Simulation summary

| formula | space group | system | theory | remark | result | expt. |
|---|---|---|---|---|---|---|
| rhombohedral SbVN2Cl2 | #160 | two-dimensional structure, 1-layer | vdW-DF-C09 | - | calculated band gap Eg 0.0 eV | - |
| tetragonal Ge5Sn | #119 | (100) surface plane, slab thickness 8.2 Å, H-passivated | DFT (PBEsol) | - | electron affinity χ 3.7 eV | - |
| trigonal Ge2SbAuTe5 | #156 | arsenic substitutional on tellurium (AsTe) (next to 6 Ge), substitution level 1/20 | DFT (PBE) | - | length of lattice vector a 4.242 Å; cell length c 16.11 Å; average distance from the dopant site to its 6 nearest neighbors 2.793 Å; relative change in volume per atom -0.768 % | - |
| rhombohedral NaMoO2 | #166 | (11-20) surface plane, 5.6 Å thick layer | r2SCAN meta-GGA | - | ionisation energy 2.0 eV | - |
| rhombohedral MgSnBi2 | #160 | (11-20) surface plane, 7.3 Å thick layer | SevenNet-l3i5 (machine-learned potential) | - | surface energy γ 0.2 J/m2 | - |
| tetragonal LiFeAs | #129 | (100) surface plane, 5.7 Å thick layer | r2SCAN meta-GGA | doubtful: it includes the strain energy of another functional's geometry | surface energy γ 0.9 J/m2 | - |
| MgCdZn2O4 | P3m1 | neutral Mg interstitial, 32-atom cell | HSE06@PBE | - | calculated highest occupied to lowest unoccupied eigenvalue gap 0.881 eV | - |
| tetragonal VCo3 | #139 | (100) surface plane, 6.9 Å thick layer | DFT-LDA | doubtful | magnetic moment 0.4 μ_B/atom | - |
| rhombohedral GeBi2Te4 | #166 | two-dimensional structure, 1-layer | rev-vdW-DF2 | - | electron affinity χ 4.4 eV | - |
| TaVNb2Se10 | Pm | - | r2SCAN meta-GGA | doubtful: it includes the strain energy of another functional's geometry | formation energy -0.5 eV/atom | - |
| 1T-TiSe2 | #164 | two-dimensional structure, 3-layer-thick film | DFT (PBE) | - | electronic DOS in a window of about ±0.2 eV centered on the Fermi energy 0.290 states/eV per atom | - |
| 3R-WS2 | R3m | sheet, 1 layer | optB88-vdW | - | electron affinity χ 4.0 eV | - |
| orthorhombic GeSi2N4 | #74 | carbon substitutional on nitrogen (CN) (next to 1 Ge and 3 Si), substitution level 1/16 | PBE+D3 | - | calculated maximum bandgap in the neighbourhood of the Fermi energy 0.862 eV; calculated highest occupied to lowest unoccupied eigenvalue gap 0.000 eV | - |
| orthorhombic MgSn2O4 | #74 | neutral missing magnesium atom (VMg), 28-atom supercell, referenced to the pure elements | MACE-MPA-0 (machine-learned potential) | - | E_f 3.3 eV | - |
| PbCd2SeTe2 | Cm | - | DFT (PBEsol) | - | formation energy -0.4 eV/atom | - |
| ZrP2 | Pnma | (010) surface, 5.3 Å film | optB88-vdW | - | ionisation energy 4.1 eV | - |
| orthorhombic Ta2GeSi3 | #38 | - | DFT (PBEsol) | - | electronic DOS in a window of about ±0.2 eV centered on the Fermi energy 0.279 states/eV per atom | - |
| rhombohedral Co3Sn2S2 | #166 | phosphorus substitutional on sulfur (PS), substitution level 1/8 | DFT (PBE) | - | length of lattice vector a 5.363 Å; cell length c 13.23 Å; average distance from the dopant site to its 3 nearest neighbors 2.174 Å; relative change in volume per atom -0.380 % | - |
| CsCl-type CsAu | Pm-3m | - | r2SCAN meta-GGA | - | mean atomic volume 39 Å3/atom | volume 38.60 Å³/atom (293 K, diffraction) |
| monoclinic BiSbTe3 | #8 | two-dimensional structure, 1-layer | DFT-LDA | doubtful: it includes the strain energy of another functional's geometry | formation energy -0.1 eV/atom | - |
| α-CaH2 | - | lutetium substitutional on calcium (LuCa), substitution level 1/8 | DFT (PBEsol) | doubtful | total magnetization of the cell 0.172 μ_B; maximum site-projected spin moment 0.011 μ_B | - |
| AuGaAl | P4mm | - | MACE-MPA-0 (machine-learned potential) | - | mean atomic volume 19 Å3/atom | - |
| tetragonal TiRuRhAl | #99 | - | PET-MAD-S 1.6 (machine-learned potential) | - | C44 84.66 GPa; Poisson's ratio (Hill) 0.263; aggregate compressional wave velocity VP 6.222 km/s; polycrystalline shear wave velocity 3.526 km/s; Debye temperature from elastic constants 484.4 K | - |
| WMoO4 | - | sheet | DFT (PBEsol) | - | ionisation energy 6.5 eV | - |